Calculated properties

Ti2N2O (space group #36) by SCAN (remark: doubtful: it includes the strain energy of another functional's geometry) → E_form -2.07 eV atom⁻¹
AlBaSi (space group #187) by r²SCAN → lattice constant a 4.302 Å, c-axis length 5.211 Å, D_calc 3.825 g/cm³, average nearest-neighbor distance 2.856 Å, shortest interatomic distance 2.484 Å
zirconium titanate (space group #31) by r²SCAN → calculated minimum vertical band gap 3.912 eV; vs lab value: ZrTiO4 (alloy, Pbcn): band gap = 3.65 eV (diffuse reflectance at room temperature)
TlLuPI (space group #160), 2D form, 2-layer stack by rev-vdW-DF2 (remark: doubtful) → ionisation energy 5.52 eV
InAuNiSn (space group P3m1), (11-20) surface, 6.2 Å film by r²SCAN (remark: doubtful: it includes the strain energy of another functional's geometry) → E_surf 0.97 J/m2
SnGeSb2(11-20) (space group #160), slab thickness = 7.3 Å by GGA-PBEsol → average nearest-neighbor distance 2.711 Å, z_max − z_min of the slab's atomic positions 5.034 Å, shortest interatomic distance 2.608 Å
fluorite-type CuAl2(110), slab thickness = 8.1 Å by GGA-PBEsol → average nearest-neighbor distance 2.484 Å, z_max − z_min of the slab's atomic positions 6.105 Å, shortest interatomic distance 2.479 Å
AlCu2Ag2(11-20) (space group #160), slab thickness = 7.0 Å by r²SCAN → vacuum work function 4.27 eV
Hf3ZrS8 (space group P-3m1), sheet, 1 layer by WC → calculated minimum vertical band gap 1.059 eV
ZrTaNb2N4 (space group P3m1) by GGA-PBEsol (remark: without LO-TO splitting) → highest optical phonon frequency at Γ 667 cm-1
AgLi2Sb(100) (space group #63), slab thickness = 12.1 Å by revPBE+D3(BJ) → ionisation energy 3.21 eV
Si5C(11-20) (space group #156), slab thickness = 5.4 Å by GGA-PBE → near-Fermi-level density of states (DOS, window half-width ≈ 0.2 eV) 0.276 states/eV per atom